DFT results

DFT-r2SCAN run on Nb3O7Cl (space group Pnma, no. 62) finished: ε_s = 55
r2SCAN+rVV10 run on Na5VS4Cl2 (space group Amm2, no. 38) finished: ε_s = 7
r2SCAN+rVV10 run on TlPbAcCl6 (space group Imm2, no. 44) finished: ε_s = 16
DFT-r2SCAN run on Bi2(IO3)3(IO4) (space group P212121, no. 19) finished: ε_s = 25
DFT-r2SCAN run on Lu2O(CO3)2 (space group P42/m) finished: ε_s = 6
DFT-r2SCAN run on KBH4 (space group R3m, no. 160) finished: ε_s = 4
DFT-r2SCAN run on CsLaO2 (space group R-3m, no. 166) finished: ε_s = 23
r2SCAN+rVV10 run on NaTaO3 (space group R3c, no. 161) finished: ε_s = 92 [expt.: NaTaO3 (Pnma): static permittivity = 113.8 (polycrystal, microwave measurement at 3.52 GHz)]